cubic AuNi₂Sn in Fm3̄m by AM05 => mean atomic volume 14.2 A^3/atom
CoMn7 in Fm-3m, on the lattice of CoNi7 by TM => density of electronic states g(E) within roughly 0.2 eV on either side of the Fermi level 1.311 states/eV per atom, spin polarization near the Fermi level 28.56 %, maximum local spin moment 0.455 μ_B
orthorhombic Al₂InP₃ in Immm by GFN1-xTB (tight binding) => mean atomic volume 18.4 A^3/atom
orthorhombic ordered ZnSe₀.₇₅Te₀.₂₅ in Pmm2 by WC (remark: doubtful: it includes the strain energy of another functional's geometry) => E_form -0.59 eV per atom
monoclinic ordered YAgTe₀.₅S₀.₅Se in Cm by r2SCAN => mean atomic volume 25.2 A^3/atom
CdZn4STe4 in Imm2 by SG4 => electron band mass 0.09 m0
PbSnO3 in R3m by LDA => calculated smallest direct gap 2.101 eV; vs experiment: PbSnO3 (Fd-3m): band gap = 2.8 eV (powder, UV-vis diffuse reflectance)
cubic GaN₂Ti₇ in Fm3̄m by PBEsol+DMFT => maximum dynamically screened moment of a d shell in the paramagnetic state 0.519 μ_B, largest instantaneous d-shell moment m_inst 1.708 μ_B, quasiparticle mass enhancement 1.318